First-principles data

HSE06 gives α-copper(II) orthovanadate [P-1] a calculated widest gap near the Fermi level of 2.914 eV, a calculated gap between filled and empty levels of 2.914 eV and a largest spin moment on one atom of 0.761 μB. In the lab, it shows a band gap of 2.18 eV (powder, diffuse reflectance).
HSEsol gives Rb2K4SbBi [P-6m2] a calculated widest gap near the Fermi level of 0.523 eV and a calculated gap between filled and empty levels of 0.523 eV.
HSE06 predicts that Pb-site Bi in tetragonal SrPbSe2 [P4/mmm] (1 of 8 replaced) (remark: doubtful) has a calculated widest gap near the Fermi level of 0.971 eV, a net spin moment of the cell of 0.500 μB and a largest spin moment on one atom of 0.184 μB.
HSE06 gives a neutral Te vacancy (site 3 of 4) in MgCd3Se2Te2 [P3m1] (48-atom cell) a calculated widest gap near the Fermi level of 1.055 eV and a calculated gap between filled and empty levels of 1.055 eV.
HSE06 gives Se-site S in trigonal Ge3SeTe2 [P3m1] (1 of 4 replaced) a calculated widest gap near the Fermi level of 0.694 eV and a calculated gap between filled and empty levels of 0.694 eV.
r2SCAN gives N-site O (site 1 of 2) in orthorhombic Mg3WN3 [Cmcm] (16.7% O doping) a calculated widest gap near the Fermi level of 0.620 eV and a calculated gap between filled and empty levels of 0.000 eV.
r2SCAN predicts that a neutral Pb antisite on the Te site (site 3 of 3) in monoclinic Pb3Zn2S2Te3 [Cm] (supercell of 30 atoms) has a calculated widest gap near the Fermi level of 0.559 eV and a calculated gap between filled and empty levels of 0.559 eV.
HSE06 gives a neutral missing Te atom (site 2 of 2) in rhombohedral Cd2Zn5S5Te2 [R3m] (supercell of 42 atoms) a calculated widest gap near the Fermi level of 1.016 eV and a calculated gap between filled and empty levels of 1.016 eV.
mBEEF gives rhombohedral Cd3ZnSe2Te2 [R3m] a calculated widest gap near the Fermi level of 0.793 eV and a calculated gap between filled and empty levels of 0.793 eV.
HSE06+D3(BJ) predicts that Bi-site Zr (3-fold site) in smirnite (Bi2TeO5) (1 of 8 replaced) has a calculated widest gap near the Fermi level of 2.815 eV and a calculated gap between filled and empty levels of 0.000 eV. Experimentally, undoped Bi2TeO5 (Aem2) has a band gap of 3.21 eV.
LDA gives vanadium-site Sn in orthorhombic Cs2AgVS4 [Fddd] (25% Sn doping) a calculated widest gap near the Fermi level of 1.271 eV and a calculated gap between filled and empty levels of 0.000 eV.
HSE06 gives stannite-type Cu2CdSnTe4 (remark: doubtful) a calculated widest gap near the Fermi level of 0.684 eV.